DFT results

3R-molybdenum(IV) sulfide by PBE+D3(BJ) => average volume per atom 17.2 Å³/atom [experiment: volume 17.68 Å³/atom (diffraction)]
Cd₂SSe in P4̄m2, biaxial ε∥ = +3%, (001) plane by PBEsol => calculated band gap 0.56 eV
Sr₂LuV₃O₈ in P4mm by r2SCAN => total magnetic moment per atom 0.00 Bohr magnetons per atom
RbHgF₃ in Pm3̄m, biaxial ε∥ = +3%, (001) plane by CHGNet 0.3.0 (machine-learned potential) => average volume per atom 20.5 Å³/atom [experiment: unstrained RbHgF3 (Pm-3m): volume 17.86 Å³/atom (diffraction)]
Ni4Co4CN in P4/mmm by r2SCAN => total DOS at the Fermi energy 0.882 states/eV per atom, spin polarisation of the electronic states near the Fermi level -74.64 %, largest on-site spin moment 2.082 Bohr magnetons
Sn6SSe3Te2 in P3m1 by MACE-MPA-0 (machine-learned potential) => bulk modulus B0 24 GPa
TiCoSi in Pnma, [010] axis strained by +3%, remaining dimensions unchanged by PBE => density of states within about 0.4 eV of the Fermi energy 0.824 states/eV per atom, strain energy 9.053 meV per atom, tension-positive uniaxial stress 8.025 GPa
SnSiO₄ in Cmmm, +6.75% [100]/[010] shear strain by rigid-ion Morse (force field) (remark: without LO-TO splitting) => maximum zone-center phonon frequency (no LO-TO splitting) 939 1/cm